DFT (r2SCAN) gives lithium dysprosium sulfide (Li7DyS5) (P3m1) an enthalpy of formation of -1.67 eV per atom. DFT (PBEsol) predicts that CsCl-type CsI (Pm-3m) has a cell volume per atom of 45.8 A^3/atom. Measurements on it find a volume of 47.62 Å³/atom (diffraction).